Computed values

## Hg2SeTe (space group #115), [110], [001] shear strain component = +1.8%
PET-OMat-S+D3(BJ) (machine-learned potential) results
remark: without LO-TO splitting
highest zone-center phonon frequency: 149 cm-1

## sinoite (disilicon dinitride oxide), (010) plane strained biaxially by -3.6%
PET-OMAD-S+D3(BJ) (machine-learned potential) results
remark: without LO-TO splitting
highest zone-center phonon frequency: 1089 cm-1

## CaF2-type cobalt disilicide
DFT (PBEsol) results
remark: without LO-TO splitting
highest zone-center phonon frequency: 345 cm-1

## LiInTe2 (space group P3m1), +1.5% biaxial strain in the (0001) plane
PW91 results
remark: without LO-TO splitting
highest zone-center phonon frequency: 317 cm-1

## Sn2SSe (space group Pmmn)
DFT (PBE) results
remark: without LO-TO splitting
highest zone-center phonon frequency: 174 cm-1

## GaInTl2Se4 (space group #121), +1.5% strain applied along the [001] axis
DFT (PBE) results
remark: without LO-TO splitting
highest zone-center phonon frequency: 235 cm-1

## In4P2AsSb (space group Pmm2)
SevenNet-l3i5 (machine-learned potential) results
remark: without LO-TO splitting
highest zone-center phonon frequency: 307 cm-1

## Ga13Ge2 (space group R-3m)
DFT (PBE) results
remark: without LO-TO splitting
highest zone-center phonon frequency: 269 cm-1

## TaMoS4 (space group P-6m2), +1% biaxial strain in the (0001) plane
optB88-vdW results
remark: without LO-TO splitting
highest zone-center phonon frequency: 427 cm-1

## LiCaSb (space group P4/nmm), +2% biaxial strain in the (001) plane
PET-OMat-S+D3(BJ) (machine-learned potential) results
remark: without LO-TO splitting
highest zone-center phonon frequency: 390 cm-1

## ZnMgO2 (space group #166), +2% [0001] uniaxial strain, lateral dimensions fixed
DFT (r2SCAN) results
remark: without LO-TO splitting
highest zone-center phonon frequency: 623 cm-1

## α-NiS (space group P63/mmc)
DFT (PBE) results
remark: without LO-TO splitting
highest zone-center phonon frequency: 273 cm-1
measured: NiS (R3m): highest zone-centre phonon 370 cm⁻¹ (Raman)

## Zn5S4Se (space group #160)
MACE-MPA-0 (machine-learned potential) results
remark: without LO-TO splitting
highest zone-center phonon frequency: 311 cm-1

## BaTaO3 (space group Pm-3m), +3% biaxial strain in the (111) plane, other dimensions held
DFT (PBE) results
remark: without LO-TO splitting
highest zone-center phonon frequency: 466 cm-1

## gallium(II) sulfide, two-dimensional structure, in-plane uniaxial ε = +1.5%, ⊥ shortest lattice translation
PET-OMAD-S (machine-learned potential) results
remark: without LO-TO splitting
highest zone-center phonon frequency: 352 cm-1

## InSc2YN4 (space group #99), (001) plane strained biaxially by -2.25%
PET-MAD-S 1.6 (machine-learned potential) results
remark: without LO-TO splitting
highest zone-center phonon frequency: 588 cm-1

## WSSe (space group #160), pressurized to 3 GPa
PBE+D3(BJ) results
remark: without LO-TO splitting
highest zone-center phonon frequency: 421 cm-1
measured: WSSe (Janus 2H-type monolayer, P3m1): highest zone-centre phonon 423 cm⁻¹ (monolayer, 10 K, Raman)

## AlInC (space group #216)
MACE-MPA-0 (machine-learned potential) results
remark: without LO-TO splitting
highest zone-center phonon frequency: 210 cm-1

## FePdB (space group Ima2)
PET-OMat-S (machine-learned potential) results
remark: without LO-TO splitting
highest zone-center phonon frequency: 406 cm-1

## B2 NiAl (space group Pm-3m)
PET-OMat-S (machine-learned potential) results
remark: without LO-TO splitting
highest zone-center phonon frequency: 293 cm-1

## Si2GeSn (space group #25), (001) plane strained biaxially by +3%
DFT (PBE) results
remark: without LO-TO splitting
highest zone-center phonon frequency: 400 cm-1

## NbTaK2O6 (space group #225)
DFT (PBEsol) results
remark: without LO-TO splitting
highest zone-center phonon frequency: 899 cm-1

## β-Si3N4 (space group P63/m), +2.25% biaxial strain in the (11-20) plane
DFT (PBEsol) results
remark: without LO-TO splitting
highest zone-center phonon frequency: 1005 cm-1
measured: unstrained Si3N4 (P63/m): highest zone-centre phonon 1047 cm⁻¹ (Raman)

## PbLi2NP (space group #123)
PET-OMAD-S (machine-learned potential) results
remark: without LO-TO splitting
highest zone-center phonon frequency: 574 cm-1

## indium niobate (space group #13)
DFT (PBEsol) results
remark: without LO-TO splitting
highest zone-center phonon frequency: 791 cm-1
measured: highest zone-centre phonon 817 cm⁻¹ (powder, Raman spectroscopy)

## tetragonal diplatinum silicide
DFT (PBE) results
remark: without LO-TO splitting
highest zone-center phonon frequency: 331 cm-1

## HfNbN2 (space group P-6m2)
PET-OMat-S (machine-learned potential) results
remark: without LO-TO splitting
highest zone-center phonon frequency: 636 cm-1

## AlCdZr4C2 (space group #187)
PET-OMAD-S (machine-learned potential) results
remark: without LO-TO splitting
highest zone-center phonon frequency: 576 cm-1

## ZnMgTe2 (space group #115)
MACE-MPA-0+D3(BJ) (machine-learned potential) results
remark: without LO-TO splitting
highest zone-center phonon frequency: 266 cm-1

## SnWS4 (space group #187)
optB88-vdW results
remark: without LO-TO splitting
highest zone-center phonon frequency: 399 cm-1

## Fe2PCl (space group #115)
PET-OMat-S (machine-learned potential) results
remark: without LO-TO splitting
highest zone-center phonon frequency: 299 cm-1

## GaSb3SeTe5, two-dimensional structure
PET-OMAD-S (machine-learned potential) results
remark: without LO-TO splitting
highest zone-center phonon frequency: 183 cm-1